CsCaP3O9 (Pnma): calculated and measured properties

Volume: calculated: r2SCAN meta-GGA 17.19 Å³/atom; r2SCAN+rVV10 16.79 Å³/atom | lab: 16.98 Å³/atom (293 K, diffraction)